{"formula": "monoclinic Co-Al compound Co2Al5", "sg": "C2/m", "xc": "DFT-LDA", "volume [Å³/atom]": 13.2, "measured": "Co2Al5 (P63/mmc): volume 13.67 Å³/atom (diffraction)"}
{"formula": "monoclinic Pb5S4Se", "sg": "C2/m", "xc": "DFT (PBE)", "volume [Å³/atom]": 27.6}
{"formula": "monoclinic zirconium titanate", "sg": "P21/m", "xc": "DFT (PBEsol)", "volume [Å³/atom]": 18.6}
{"formula": "cubic Na4HF3", "sg": "Pm-3m", "xc": "r2SCAN+D3(BJ)", "volume [Å³/atom]": 12.3}
{"formula": "monoclinic Sc4SeTe5", "sg": "Cm", "xc": "rev-vdW-DF2", "volume [Å³/atom]": 28.2}
{"formula": "triclinic Li4H4SeSO10", "sg": "P1", "xc": "DFT (PBEsol)", "volume [Å³/atom]": 10.8}
{"formula": "SnGe3O8", "sg": "C2", "xc": "DFT (PBEsol)", "volume [Å³/atom]": 15.4}
{"formula": "monoclinic ScAlN2 (scandium aluminum nitride)", "sg": "C2/m", "xc": "DFT (r2SCAN)", "volume [Å³/atom]": 10.0}